First-principles data

Task: estimate the r2SCAN result for a freestanding sheet of hexagonal GeSb2Te4 (space group R-3m, rhombohedral) (1-layer).
Answer: ionization energy 5.0 eV

Q: What does PBEsol give for the (110) surface of ZrTiO4 (space group Pmc21) (3.6 Å film)?
A: The ionization energy is 7.4 eV.

Q: What does BLYP+D3 give for a (11-20) slab of ordered ZnS0.5Se0.5 (space group P3m1, trigonal) (9.6 Å thick)?
A: The ionization energy is 5.7 eV.

Q: What does PBE0@PBE give for a (001) slab of Ir2SbAsS2 (space group P21, monoclinic) (5.9 Å thick)?
A: The ionization energy is 5.8 eV.

Task: estimate the PBEsol result for a (010) slab of ordered GaP0.4As0.6 (space group Cm, monoclinic) (3.9 Å thick).
Answer: ionization energy 5.3 eV

Q: What does PBE give for a (11-20) slab of Rb2O (space group R-3m, rhombohedral) (10.7 Å thick)?
A: The ionization energy is 2.2 eV.

Task: estimate the PBE+D3 result for a (11-20) slab of ordered In0.5Ga0.5As0.5Sb0.5 (space group P3m1, trigonal) (6.4 Å thick).
Answer: ionization energy 4.9 eV

Q: What does PBEsol give for a (001) slab of AgAsO2 (space group C2, monoclinic) (12.6 Å thick)?
A: The ionization energy is 5.2 eV.

Task: estimate the PBE+D3 result for a (001) slab of B1 RbCl (9.8 Å thick).
Answer: ionization energy 6.0 eV

Task: estimate the PBE result for a (010) slab of alpha-CdP2 (11.0 Å thick).
Answer: ionization energy 4.8 eV

Q: What does PBEsol+D3(BJ) give for a (100) slab of CdZn2S2Se (space group I-4m2, tetragonal) (7.9 Å thick)?
A: The ionization energy is 5.8 eV.

Task: estimate the PBE+D3(BJ) result for a (11-20) slab of ordered Cd0.5Zn0.5O (space group R3m, rhombohedral) (5.1 Å thick).
Answer: ionization energy 5.8 eV

Task: estimate the r2SCAN+D3(BJ) result for a freestanding sheet of ordered W0.5Mo0.5Se2 (space group C2/m, monoclinic) (1-layer).
Answer: ionization energy 5.4 eV

Q: What does HSE06@PBE give for a (0001) slab of β-Ge3N4 (space group P63/m, hexagonal) (4.6 Å thick)?
A: The ionization energy is 6.9 eV.

Q: What does r2SCAN+D3(BJ) give for a (11-20) slab of GaAl2PAs2 (space group P3m1, trigonal) (5.9 Å thick)?
A: The ionization energy is 5.6 eV.

Task: estimate the LAK result for a freestanding sheet of 2H-CdI2 (space group P-3m1, trigonal) (4-layer slab).
Answer: ionization energy 6.6 eV

Q: What does HSE06@PBE give for a (100) slab of ordered Ga0.2Al0.8As (space group Imm2, orthorhombic) (6.0 Å thick)?
A: The ionization energy is 5.7 eV.

Q: What does AM05 give for a (0001) film of Al2O3 (about 9 Å thick, with Sc for the outermost Al)?
A: The ionization energy is 2.7 eV.

Q: What does HSE06@PBE give for a (001) slab of rutile-type ZnF2 (6.3 Å thick)?
A: The ionization energy is 10.0 eV.

Task: estimate the PBEsol result for the (010) surface of SnS (space group Pnma) (6.0 Å film).
Answer: ionization energy 4.9 eV
Experiment gives SnS (Pnma) an ionisation energy of 4.71 eV (single crystal, 300 K, XPS).

Task: estimate the HSE06@PBE result for a freestanding sheet of SnSSe (space group P63mc, hexagonal) (4-layer slab) (remark: doubtful).
Answer: ionization energy 6.8 eV

Q: What does PBE give for a (110) slab of MgLiBi (space group F-43m, cubic) (9.3 Å thick) (remark: doubtful: the cells may differ in a second way, such as a distortion that only some of them made, so their differences needn't come from the stated change)?
A: The ionization energy is 4.1 eV.

Q: What does PBEsol give for a (100) slab of ordered Sn0.5Ge0.5O2 (space group P-421m, tetragonal) (6.9 Å thick)?
A: The ionization energy is 8.0 eV.

Task: estimate the PBEsol result for a (11-20) slab of In2GaPAs2 (space group P3m1, trigonal) (4.2 Å thick).
Answer: ionization energy 5.3 eV

Q: What does PBE give for a (11-20) slab of Ga2AlAs2Sb (space group P3m1, trigonal) (6.3 Å thick)?
A: The ionization energy is 5.0 eV.

Q: What does r2SCAN+D3(BJ) give for a freestanding sheet of γ-GaSe (3-layer slab)?
A: The ionization energy is 5.5 eV.
As measured, GaSe (P-6m2) has an ionisation energy of 5.4 eV (ultraviolet photoemission in ultrahigh vacuum).

Q: What does HSE06@PBE give for a slab model of the (110) surface of CdTe (~14 Å thick, outermost Te replaced by Se)?
A: The ionization energy is 5.7 eV.

Q: What does PBE give for the (001) surface of galena (PbS) (space group Fm-3m) (5.9 Å film)?
A: The ionization energy is 4.4 eV.
As measured, PbS (Fm-3m) has an ionisation energy of 5 eV (photoemission threshold).

Q: What does HSE06@PBE give for a (100) slab of ordered Ga0.8Al0.2N (space group I-4, tetragonal) (3.5 Å thick)?
A: The ionization energy is 5.6 eV.

Q: What does PBE give for a (0001) slab of SnO2 (space group P3221, trigonal) (12.5 Å thick)?
A: The ionization energy is 7.2 eV.
In experiments on SnO2 (P42/mnm), the ionisation energy is 7.9 eV (valence band maximum relative to vacuum).

Q: What does PW91 give for a (001) slab of rock-salt PbSe (18.3 Å thick)?
A: The ionization energy is 4.4 eV.

Task: estimate the vdW-DF-cx result for a sheet of Bi2Te3 (space group R-3m) (2 layers).
Answer: ionization energy 5.0 eV
When Bi2Te3 (R-3m) is measured, the ionisation energy is 5.3 eV (photoemission threshold).